Computed values

In the lab, RbF (Fm-3m) shows a zone-centre LO phonon of 286 cm⁻¹ (NaCl structure, 80 K, inelastic neutron scattering). PBE+D3 predicts that rock salt RbF has a highest vibrational frequency at Γ including longitudinal-transverse optical splitting of 263 cm-1 and a LO phonon frequency at Γ of 263 cm-1. HSE06+D3 predicts that Bi2Mo3O12 (P21/c) (remark: D3 may have made this false) has a high-frequency relative permittivity of 4.70. BEEF-vdW predicts that scheelite LiGdF4 has an enthalpy of formation of -3.9 eV per atom. In the lab, Th7Rh3 (P63mc) shows a = 10.031, c = 6.287 Å (D102). vdW-DF2 gives Th7Rh3 (P63mc) an a-axis length of 10.367 Å and a lattice constant c of 6.528 Å. r2SCANh gives double perovskite Ba2MgWO6 (Fm-3m) a highest vibrational frequency at Γ including longitudinal-transverse optical splitting of 827 cm-1. As measured, Cr2N (P-31m) has a = 4.806, c = 4.478 Å (hexagonal). rev-vdW-DF2 predicts that Cr2N (P-31m) has an a-axis length of 4.755 Å and a lattice constant c of 4.378 Å. G0W0@HSE06 predicts that Ba2SmInSe5 (Cmc21) (on the r2SCAN+rVV10 structure) (remark: 4f levels left out) has a calculated minimum vertical gap between the valence and conduction bands of 2.60 eV. Experimentally, CaIrO3 (Cmcm) has a saturation moment per atom of 0.008 μB (polycrystal, 5 K, SQUID magnetometry). BEEF-vdW predicts that post-perovskite CaIrO3 (remark: in its own antiferromagnetic order) has a total magnetic moment per atom of 0.0 μ_B/atom. Measurements on La3LuSe6 (Pnnm) find a = 14.62, b = 17.574, c = 4.154 Å (193 K, diffraction, on the paper's own axes). HSEsol gives La3LuSe6 (Pnnm) an a-axis length of 14.572 Å, a b of 17.527 Å and a lattice constant c of 4.141 Å. Experiment gives TiB (Pnma) a = 6.14, c = 4.57 Å (polycrystal, Debye-Scherrer X-ray powder diffraction, on the paper's own axes). r2SCAN gives TiB (Pnma) an a-axis length of 6.113 Å, a b of 3.052 Å and a lattice constant c of 4.567 Å. Experiment gives HoB2 (P6/mmm) c = 3.814 Å (AlB2 type). PBE gives AlB2-type HoB2 a lattice constant c of 3.833 Å. When GeO2 (P42/mnm) is measured, the shear modulus is 150 GPa (tetragonal), the Young's modulus is 378 GPa (tetragonal), the Poisson's ratio is 0.256 (rutile, 293 K, Hill average of single-crystal elastic constants, ultrasonic pulse), the C11 is 337.2 GPa (single crystal, ultrasonics), the C12 is 188.2 GPa (rutile structure, 298 K) and the C13 is 187.4 GPa (single crystal, ultrasonics). PBEsol gives rutile GeO2 (P42/mnm) a shear modulus of a randomly oriented polycrystal of 132 GPa, a polycrystalline elastic modulus E of 332 GPa, a Poisson coefficient ν in the isotropic approximation of 0.259, a c11 of 291 GPa, a c12 of 172 GPa and a c13 of 167 GPa.